formula	symmetry	case	functional	remark	result	experimental value
RbPd2P2	C2/c	-	r²SCAN, from the Fermi surface	-	direction-averaged plasma frequency 3.36 eV	-
CuSeCl5	C2	-	r²SCAN+U+rVV10	-	average volume per atom 23.6 A^3/atom	-
monoclinic indium disilicate (In2Si2O7)	P2_1/c, No. 14	-	r²SCANh	-	magnetic moment 0.00 μ_B/atom	-
rhombohedral BaC6Te	R3c, No. 161	-	r2SCAN	-	modulus of rigidity (G) 12 GPa; Young's modulus (Y) 32 GPa	-
GaAl3O6	P-1	-	HSE06	-	calculated Eg 5.78 eV	GaAl3O6 (alloy, R-3c): band gap = 7.88 eV (film, XPS energy-loss onset)
orthorhombic Pt3Zn2Ga intermetallic	Pmmm, No. 47	(311) surface	r²SCAN+rVV10	-	work function 5.04 eV	-
Zn2SnON2	I-4m2	-	r2SCAN	-	modulus of rigidity (G) 61 GPa; Young's modulus (Y) 161 GPa	-
KTlGa2Te3	P2/m	temperature: 300	Boltzmann equation in r²SCAN+rVV10	-	r²SCAN+rVV10 κl,avg at T = 300 K 0.35 W m-1 K-1; lattice contribution to the thermal conductivity along the least conducting axis at 300 K, calculated by solving the BTE with the r²SCAN functional 0.31 W m-1 K-1; max/min LTC anisotropy at 300 K (DFT-r2SCAN + BTE) 1.40; mean relative spectral width of the phonon modes at 300 K from Boltzmann transport theory at the r²SCAN level 5.04 %; wave-like tunneling fraction of the lattice thermal conductivity at 300 K from the Boltzmann transport equation with r2SCAN 40.51 %	-
NiF2	Pbcn	-	HSE06	-	average volume per atom 11.1 A^3/atom	NiF2 (P42/mnm): volume = 11.11 Å³/atom (diffraction)
tetragonal TaNb2Bi intermetallic	P4_2/mmc, No. 131	-	r²SCAN+rVV10	-	average volume per atom 19.0 A^3/atom	-
orthorhombic scandium niobate (ScNbO4)	Pnc2, No. 30	(010) surface	r2SCAN	-	surface energy per unit area 1.57 J m⁻²	-
rhombohedral cadmium iodide (CdI)	R-3m, No. 166	-	r²SCAN+rVV10	-	magnetic moment 0.00 μ_B/atom	-
hexagonal barium silver phosphide (BaAgP)	P6_3/mmc, No. 194	-	r²SCAN+rVV10	-	average volume per atom 25.7 A^3/atom	volume = 25.76 Å³/atom (diffraction)
hexagonal titanium mercury boride (Ti5HgB8)	P-6m2, No. 187	-	r2SCAN	-	formation energy -0.97 eV per atom	-
trigonal Al2WSiON4	P3m1, No. 156	-	r2SCAN	-	crystallographic density Dx 5.92 g/cm3; energy relative to the most stable decomposition products 63 meV/atom; cohesion energy 6.18 eV per atom	-
triclinic thulium yttrium actinium oxide (TmY7Ac8O24)	P-1, No. 2	-	r2SCAN	4f moments left out	magnetic moment 0.00 μ_B/atom	-
trigonal cesium potassium zinc arsenide (CsKZn2As2)	P-3m1, No. 164	wavelength: 630, thickness: 600, diameter: 10, bias: 0.5, gap: HSE06, bands: semilocal	HSE06, with r²SCAN's spin-orbit correction	-	calculated band gap energy Eg of the photodiode material 1.10 eV	-
monoclinic gallium selenide (Ga2Se5)	C2/m, No. 12	-	r²SCAN+rVV10	-	formation energy -0.46 eV per atom	-
HfWC2	R-3m	-	r2SCAN	-	magnetic moment 0.00 μ_B/atom	-
orthorhombic Cs2ScReB2O9	C222_1, No. 20	-	r2SCAN	-	calculated Eg 2.13 eV	-
Sc3AsSe	R3m	-	r2SCAN	-	average volume per atom 22.2 A^3/atom	-
SrZn(CN2)2	Ccce	-	r²SCANh	-	calculated minimum direct energy gap 5.01 eV; crystallographic density Dx 3.79 g/cm3	-
La3Ag	Pm-3m	(100) surface	r²SCAN+rVV10	-	surface energy per unit area 0.92 J m⁻²	-
orthorhombic magnesium beryllium oxide (MgBe3O4)	Pmn2_1, No. 31	-	r2SCAN	-	ε∞ (r2SCAN) 2.91	-